Computed values

- Zn₂Cu₂MgSr [P3̄m1]: PBEsol bulk modulus 58 GPa
- CuHfGeSi [P4/nmm]: HSE06 theoretical band gap 0.00 eV
- NbLa₂AsO₈ [I4̄m2]: AM05 theoretical smallest direct gap 4.387 eV
- PtNa₂O₂ [P3̄m1]: PBEsol volume 16.2 Å³/atom [observed: PtNa2O2 (Immm): volume 13.71 Å³/atom (diffraction)]
- InSbGeS₄ [R3m]: rVV10 (remark: without LO-TO splitting) highest zone-center phonon 275 cm-1
- Sn3SbO4F3 [R3]: LDA hole mass (harmonic mean over directions) 1.960 m_e
- MgLaYAl [F-43m]: HSE06 density of states within about 0.2 eV of the Fermi level 0.464 states/eV per atom, mean Fermi velocity 4.038 10⁵ m/s
- VZr₅C₂N₄ [P6̄m2]: PBEsol formation energy -1.30 eV/atom
- WNi2 [Immm]: vdW-DF-C09 volume 12.1 Å³/atom
- InLuN₂ [I4₁/amd]: r²SCAN theoretical smallest direct gap 1.550 eV
- Ti4CoCu3 [P4mm]: PBEsol bulk modulus 152 GPa
- germanium monoxide [Pmn2₁]: r2SCANh theoretical band gap 2.08 eV